Calculated properties

WC run on w-InN, -2.4% equibiaxial strain in (112̄0) finished: cell volume per atom = 15.1 A^3/atom; vs observed: unstrained InN (P63mc): volume 15.39 Å³/atom (diffraction)
GFN1-xTB (tight binding) run on B2 PbSe finished: cell volume per atom = 22.7 A^3/atom; vs observed: PbSe (Fm-3m): volume 28.45 Å³/atom (120 K, diffraction)
PET-OMAD-S (machine-learned potential) run on InBi [No. 59], -1% equibiaxial strain in (001) finished: cell volume per atom = 28.6 A^3/atom; vs observed: unstrained InBi (P4/nmm): volume 29.88 Å³/atom (diffraction)
PBE run on CoSn [No. 194] finished: cell volume per atom = 17.5 A^3/atom